Simulation summary

We ran PBE on a (100)-oriented film of TaGa3 (t ≈ 10 Å, outermost Ga atoms replaced with Al) and found that its vacuum work function is 4.56 eV.

When the (1 0 0) facet of C49 TiSi2 [Cmcm, No. 63] (d_slab = 5.3 Å) is calculated with PBEsol, the vacuum work function is 4.43 eV. In the lab, TiSi2 (Fddd) shows a work function of 3.95 eV.

When a neutral In-site vacancy (V_In) in a sheet of GeIn2Te4 (28 atoms per supercell) is calculated with LDA (remark: doubtful), the vacuum work function is 5.42 eV.

We ran SCAN on the (0 0 1) facet of Ca2Ag7 [Cmcm, No. 63] (d_slab = 21.4 Å) and found that its vacuum work function is 4.01 eV.

When the (100) surface of NbWSi4 [Cmmm] (9.1 Å film) is calculated with PBE, the vacuum work function is 4.15 eV.

When the (111) surface of CoPd3 [Pm-3m] (8.9 Å film) is calculated with AM05, the vacuum work function is 5.00 eV.

We ran WC on the (001) surface of Ti [Fm-3m] (10.3 Å film) and found that its vacuum work function is 4.06 eV. Experimentally, Ti (P63/mmc) has a work function of 4.33 eV.

When the (101) surface of EuFe2As2 [I4/mmm] (11.0 Å film) is calculated with r2SCAN (remark: doubtful), the vacuum work function is 4.52 eV.

We ran PBEsol on the (0 1 0) facet of GeSiC [Imm2, No. 44] (d_slab = 5.1 Å) and found that its vacuum work function is 5.07 eV.

When the (11-20) facet of HfGa [P-6m2, No. 187] (d_slab = 7.8 Å) is calculated with RPBE, the vacuum work function is 3.08 eV.

We ran PBEsol on Ga replacing Nb (Ga_Nb) in a sheet of NbMoSe4 (25% Ga substitution) and found that its vacuum work function is 5.43 eV.

We ran BLYP on the (11-20) facet of Cr2AsSb [P-6m2, No. 187] (d_slab = 7.6 Å) and found that its vacuum work function is 4.26 eV.